Calculated properties

With r2SCAN50, we obtain for LiO in P-6m2 an atomic volume of 7.9 A^3/atom. In the lab, LiO (P63/mmc) shows a volume of 8.47 Å³/atom (diffraction).

Calculations on MgCd2SSe2 in Immm with GGA-PBEsol yield an atomic volume of 20.9 A^3/atom.

Calculations on Pb3GeSe4 in C2/m with LDA yield an atomic volume of 27.1 A^3/atom.

Calculations on HfTi5CuTe2 in Amm2 with HSE yield an atomic volume of 18.0 A^3/atom.

Calculations on ordered Cs0.625Na0.375Te in Cm with PET-OMat-S+D3(BJ) (machine-learned potential) (remark: doubtful: the cells may differ in a second way, such as a distortion that only some of them made, so their differences needn't come from the stated change) yield an atomic volume of 40.2 A^3/atom.

With LDA, we obtain for MgZrN2 in I4_1/amd an atomic volume of 11.0 A^3/atom.

With PET-OMAD-S (machine-learned potential), we obtain for SrRh2As2 in P2_1/c an atomic volume of 19.4 A^3/atom.

With GGA-PBEsol, we obtain for ordered Cd0.5Zn0.5SnTe2 in P-1 an atomic volume of 27.7 A^3/atom.